Formula  Space group  Case  Method  Remark  Result  experiment
rock-salt ZrN  Fm-3m  -  DFT (r2SCAN)  -  D(E) averaged from about 0.4 eV below to about 0.4 eV above EF 0.322 states/eV per atom; intraband plasma frequency ωp (isotropic average) 8.915 eV; ρ0λ averaged over transport directions 6.664 10⁻¹⁶ Ω m²  ZrN (Fm-3m): plasma energy = 7.66 eV (film, 295 K, Drude-Lorentz fit to published optical spectra)
W  -  -  DFT (PBEsol)  -  D(E) averaged from about 0.4 eV below to about 0.4 eV above EF 0.470 states/eV per atom; modulus of rigidity (Hill average) 157.1 GPa; Hill-averaged Young's modulus 406.1 GPa; elastic stiffness coefficient c11 547.8 GPa; elastic stiffness coefficient c12 215.8 GPa; elastic stiffness coefficient c44 151.4 GPa  shear modulus = 160.6 GPa (bcc), Young's modulus = 400 GPa (wire), C11 = 502 GPa (single crystal, 298 K), C12 = 203 GPa (bcc, single crystal), C44 = 151.4 GPa (single crystal)
LiZn3  P63/mmc  -  DFT (PBE)  doubtful  D(E) averaged from about 0.4 eV below to about 0.4 eV above EF 0.260 states/eV per atom  -
Cr3W  Fm-3m  -  DFT (PBEsol)  -  D(E) averaged from about 0.4 eV below to about 0.4 eV above EF 0.718 states/eV per atom; modulus of rigidity (Hill average) 129.5 GPa; Hill-averaged Young's modulus 337.9 GPa; largest normal-mode wavenumber at the simulation cell's Brillouin-zone center 294.2 1/cm; enthalpy of mixing ΔH_mix with respect to pure Im-3m chromium and Im-3m tungsten 66.11 meV/atom; Poisson's ratio (Hill) 0.305  -
Pb  Fm-3m, no. 225  -  DFT (PBE)  doubtful  D(E) averaged from about 0.4 eV below to about 0.4 eV above EF 0.555 states/eV per atom  -
hcp Mg  -  -  DFT (PBEsol)  -  D(E) averaged from about 0.4 eV below to about 0.4 eV above EF 0.405 states/eV per atom; largest normal-mode wavenumber at the simulation cell's Brillouin-zone center 255.6 1/cm  -
CuRh₃  Pm-3m, no. 221  -  DFT (PBEsol)  doubtful  D(E) averaged from about 0.4 eV below to about 0.4 eV above EF 1.489 states/eV per atom  -
TaTiAl6  Cmmm  -  DFT (PBEsol)  -  D(E) averaged from about 0.4 eV below to about 0.4 eV above EF 0.309 states/eV per atom; modulus of rigidity (Hill average) 102.2 GPa; Hill-averaged Young's modulus 241.3 GPa; largest normal-mode wavenumber at the simulation cell's Brillouin-zone center 386.1 1/cm; alloy formation enthalpy from the I4/mmm parent compounds TiAl₃ and TaAl₃ -7.015 meV/atom; Poisson's ratio (Hill) 0.180  -
NbMo  P4/nmm, no. 129  SL with (m, n) = (4, 4)  vdW-DF2  -  D(E) averaged from about 0.4 eV below to about 0.4 eV above EF 0.810 states/eV per atom  -
Rh  -  -  DFT-LDA  -  D(E) averaged from about 0.4 eV below to about 0.4 eV above EF 1.353 states/eV per atom  -
La₃ZnAg₂  P-3m1, no. 164  -  DFT (PBEsol)  -  D(E) averaged from about 0.4 eV below to about 0.4 eV above EF 1.030 states/eV per atom; alloy formation enthalpy from the Pm-3m parent compounds LaZn and LaAg 8.408 meV/atom  -
rock-salt TiC  Fm-3m, no. 225  -  WC  -  D(E) averaged from about 0.4 eV below to about 0.4 eV above EF 0.160 states/eV per atom  -
ZrScCo₄Si₄  Cmmm, no. 65  -  DFT (r2SCAN)  -  D(E) averaged from about 0.4 eV below to about 0.4 eV above EF 0.480 states/eV per atom  -
Si₄Ge₃C  P-43m, no. 215  -  DFT (PBEsol)  -  D(E) averaged from about 0.4 eV below to about 0.4 eV above EF 0.106 states/eV per atom; modulus of rigidity (Hill average) 64.77 GPa; Hill-averaged Young's modulus 159.6 GPa; largest normal-mode wavenumber at the simulation cell's Brillouin-zone center 568.8 1/cm; alloy formation enthalpy from the F-43m parent compounds SiC and SiGe 257.5 meV/atom; Poisson's ratio (Hill) 0.232  -
In  R-3m, no. 166  -  DFT (r2SCAN)  -  D(E) averaged from about 0.4 eV below to about 0.4 eV above EF 0.382 states/eV per atom  -
MoAu  Pm-3m  -  DFT (PBEsol)  -  D(E) averaged from about 0.4 eV below to about 0.4 eV above EF 1.376 states/eV per atom; largest normal-mode wavenumber at the simulation cell's Brillouin-zone center 121.5 1/cm; enthalpy of mixing ΔH_mix with respect to pure Im-3m molybdenum and Im-3m gold 554.5 meV/atom  -
Fe  Fm-3m, no. 225  -  PW91  doubtful  D(E) averaged from about 0.4 eV below to about 0.4 eV above EF 1.630 states/eV per atom  -
Mo3W  Fm-3m  -  WC  -  D(E) averaged from about 0.4 eV below to about 0.4 eV above EF 0.603 states/eV per atom  -
CdPb₃  Pm-3m, no. 221  -  DFT (r2SCAN)  doubtful  D(E) averaged from about 0.4 eV below to about 0.4 eV above EF 0.495 states/eV per atom; enthalpy of mixing ΔH_mix with respect to pure Fm-3m lead and Fm-3m cadmium 46.87 meV/atom  -
NiAs₂  Pa-3, no. 205  same cell size and shape as PtAs₂  WC  -  D(E) averaged from about 0.4 eV below to about 0.4 eV above EF 0.393 states/eV per atom  -
Nb7Au  Im-3m  -  rSCAN  -  D(E) averaged from about 0.4 eV below to about 0.4 eV above EF 0.842 states/eV per atom  -
bcc K  -  -  optB88-vdW  -  D(E) averaged from about 0.4 eV below to about 0.4 eV above EF 0.766 states/eV per atom  -
ZrScN2  P4/mmm  1 + 1 superlattice  DFT (PBE)  -  D(E) averaged from about 0.4 eV below to about 0.4 eV above EF 0.217 states/eV per atom  -
LaPdPb2  P4/mmm  -  optB88-vdW  -  D(E) averaged from about 0.4 eV below to about 0.4 eV above EF 0.622 states/eV per atom; largest normal-mode wavenumber at the simulation cell's Brillouin-zone center 138.1 1/cm  -